Computed values

| Crystal | Space group | System | Method | Remark | Theoretical band gap [eV] | observed |
|---|---|---|---|---|---|---|
| defect chalcopyrite Ga2Te4Zn | I-4, No. 82 | - | hybrid DFT (HSE06) | - | 1.9 | band gap = 1.35 eV (defect chalcopyrite, 298 K) |
| Rb2Na2ZrS3Se | P1 | - | HSE12 | - | 4.1 | - |
| Br4LiMn | I-4, No. 82 | - | PBEsol+DMFT | - | 1.0 | - |
| CInZr2 | R3m, No. 160 | - | hybrid DFT (HSE06) | - | 0.0 | - |
| ScVO4 | P2/c | at 3 GPa | hybrid DFT (HSE06) | - | 3.4 | ScVO4 (I41/amd) at ambient pressure: optical gap = 3.49 eV (77 K, lowest band of the luminescence excitation spectrum) |
| kesterite Cu2S4SnZn | - | +1% strain applied along the [001] axis | GW (G0W0@r2SCAN) | - | 0.9 | - |
| Ge2S10Sn3 | P-3m1, No. 164 | in the Sn3Ge2Se10 lattice | SOGGA | - | 0.0 | - |
| Ga2NiSe4 | P-42m, No. 111 | - | hybrid DFT (HSE06) | doubtful | 1.2 | - |
| As2CCa | R-3m, No. 166 | - | PBE0@PBE | - | 1.7 | - |
| CNV2W4 | P-3m1, No. 164 | in the Ti4V2CN lattice | hybrid DFT (HSE06) | - | 0.0 | - |
| TaNbBi2 | Pmm2 | +2% biaxial strain in the (010) plane | DFT-PBEsol | doubtful: it relaxed to a cell whose proportions differ from the given one's by over 8% | 0.0 | - |
| Ru5Si | Cmmm, No. 65 | - | PBEsol+DMFT | - | 0.0 | - |
| RbLaPbF6 | P3 | - | r2SCANh | - | 6.5 | - |
| CuAu-ordered CuInS2 | P-4m2, No. 115 | - | sX-LDA | - | 1.2 | CuInS2 (phase not stated): band gap = 1.55 eV (77 K) |
| AlGa4NSb4 | R3m, No. 160 | - | OFR2 | - | 0.0 | - |
| H2HfTe | R3m, No. 160 | - | LDA+SOC | - | 0.0 | - |